Task: estimate the DFT-LDA result for BiScO3 in R-3.
Answer: computed band gap 2.15 eV

Task: estimate the r²SCAN result for CaMg5Se6 in C2/m, No. 12 (2 GPa).
Answer: computed band gap 2.89 eV

Experimentally, In0.5Ga0.5N (alloy, wurtzite, P63mc) has a band gap of 1.75 eV (film, 295 K, optical absorption).
Q: What does HSE give for ordered In0.5Ga0.5N in R3m, No. 160 (+1% isotropic strain within the (0001) plane)?
A: The computed band gap is 1.22 eV.

When unstrained AgAlO2 (orthorhombic β, Pna21) is measured, the band gap is 2.95 eV.
Task: estimate the M06-2X result for 2H delafossite silver aluminum oxide (-0.75% isotropic strain within the (11-20) plane).
Answer: computed band gap 6.58 eV

Task: estimate the GGA-PBEsol result for SrIrRhSe6 in P312, No. 149.
Answer: computed band gap 0.00 eV

Task: estimate the DD-RSH-CAM result for B2AsP in P3m1, No. 156 ((4+4) SL).
Answer: computed band gap 1.43 eV

Q: What does optB88-vdW give for Pt3Te2Se4 in Cm?
A: The computed band gap is 0.00 eV.

Q: What does HSE give for ordered Hf0.5Zr0.5Ga in Amm2, No. 38?
A: The computed band gap is 0.00 eV.